Calculated properties

Compound  Symmetry  System  Method  Remark  Result  lab value
Pt6MnMg5  No. 71  -  PBEsol+DMFT  -  computed E_g 0.00 eV  -
IrRb4O4  No. 12  neutral Ir monovacancy, 36 atoms per supercell  LDA  doubtful: the moment doesn't fit the electron count, so bands are partly filled on this k-mesh  net spin magnetisation per cell 9.503 μB; largest atomic spin magnetic moment 1.174 μB  -
CsGaCl3  P-1  -  HISS+SOC  -  computed E_g 5.55 eV  -
Zn3Mg3S4Se2  No. 8  Al at the Zn position (site 1 of 3), with 11.1% aluminum  r2SCAN0  -  computed maximum bandgap in the neighbourhood of the Fermi energy 3.446 eV; largest atomic spin magnetic moment 0.038 μB  -
tetra-auricupride (CuAu)  -  Be at the Cu position, substituted fraction x = 1/16  r2SCAN  -  DOS within ~0.4 eV of E_F 0.281 states/eV per atom  -
TiNb2Hf2C5  No. 160  neutral Hf monovacancy (site 2 of 2), 40-atom supercell, referenced to the pure elements  r2SCAN-L  doubtful: it includes the strain energy of another functional's geometry  formation enthalpy 6.32 eV  -
GaPd6Ca2  No. 12  -  PET-OMAD-S (machine-learned potential)  -  Voigt–Reuss–Hill shear modulus 36.48 GPa; Hill Young's modulus E_H 98.62 GPa; ν (Hill average) 0.352; longitudinal wave velocity of the polycrystalline aggregate 4.396 km s⁻¹; v_t (polycrystal) 2.101 km s⁻¹; Debye temperature (elastic) 270.4 K  -
Co2N  Pnnm  -  PBEsol  -  atomic volume 8.8 Å³/atom  volume 9.52 Å³/atom (diffraction)